TiIrBi (F-43m) was studied in hybrid DFT (HSE06), where its theoretical bandgap equals 1.3 eV.
Within DFT-LDA, CaCu2SiS4 (I-42m) (-0.8% uniaxial strain along [100]) is found to have a theoretical bandgap of 1.7 eV.
Within hybrid DFT (HSE06), HfNb2N3 (P-6m2) is found to have a theoretical bandgap of 0.0 eV.
Within hybrid DFT (HSE06), Mo3TiC4 (Cmmm) is found to have a theoretical bandgap of 0.0 eV.
Within hybrid DFT (HSE06), wolframite-type magnesium molybdate is found to have a theoretical bandgap of 3.9 eV. As measured, MgMoO4 (C2/m) has a band gap of 4.97 eV (single crystal, optical absorption edge).
Within DFT (r2SCAN), CsHSe (R3m) is found to have a theoretical bandgap of 3.2 eV.
Bi3InSe3Te3 (R3m) was studied in HSE06+D3(BJ), where its theoretical bandgap equals 0.9 eV.
Ti2NbCN2 (Imm2) was studied in HSE03, where its theoretical bandgap equals 0.0 eV.
ordered In0.5Ga0.5N (R-3m) (at 1.5 GPa) was studied in HSE12s, where its theoretical bandgap equals 1.9 eV. When In0.5Ga0.5N (alloy, wurtzite, P63mc) is measured, the band gap is 1.75 eV (film, 295 K, optical absorption).
Within hybrid DFT (HSE06), Ti2PdSb3 (P-4m2) is found to have a theoretical bandgap of 0.0 eV.
Within DFT (r2SCAN), ordered TaAs0.5P0.5 (Cm) is found to have a theoretical bandgap of 0.0 eV.
ordered Ge0.5Si0.5C (P-6m2) (-1% uniaxial strain along [11-20]) was studied in PBEsol+D3(BJ)+SOC, where its theoretical bandgap equals 1.5 eV.
Within r²SCAN+rVV10, Ti3Se5Te (P3m1) (on the lattice of Zr3Se5Te) is found to have a theoretical bandgap of 0.0 eV.
ZnAgGaSe2S (P1) was studied in GW (G0W0 from r²SCAN), where its theoretical bandgap equals 1.5 eV.
ordered Sc0.5Al0.5N (Pmc2_1) (-0.75% uniaxial strain along [010]) was studied in WC, where its theoretical bandgap equals 1.8 eV.
POFCl2 (P21/c) (at 2 GPa) was studied in DD-RSH-CAM, where its theoretical bandgap equals 9.7 eV.
ScCuS2 (P-421m) was studied in DFT (r2SCAN), where its theoretical bandgap equals 1.1 eV. Experimentally, ScCuS2 (P3m1) has a band gap of 2.05 eV (powder, diffuse reflection spectroscopy).
Mn4Pd4Ge (I4/mmm) (on the lattice of Ag4Pd4Ge) was studied in DFT (r2SCAN), where its theoretical bandgap equals 0.0 eV.
Within DFT (PBEsol), Ga2AlIn2Sb5 (R3m) is found to have a theoretical bandgap of 0.0 eV.
AgMg2GaO4 (I-42m) was studied in DD-PBE0, where its theoretical bandgap equals 3.4 eV.
Within DFT (r2SCAN), Li2SiSe3 (Cc) (on the lattice of Li2SiS3) is found to have a theoretical bandgap of 2.7 eV.
Within hybrid DFT (HSE06), LiSr2AuO4 (P4/mmm) is found to have a theoretical bandgap of 2.9 eV.
Within DFT (PBEsol), CsRbCaF4 (I4mm) is found to have a theoretical bandgap of 6.1 eV.
Within DFT (r2SCAN), calcium metatantalate (P4/mmm) (on the lattice of SrTa2O6) is found to have a theoretical bandgap of 2.2 eV. As measured, unstrained CaTa2O6 (phase not stated) has a band gap of 4.0 eV.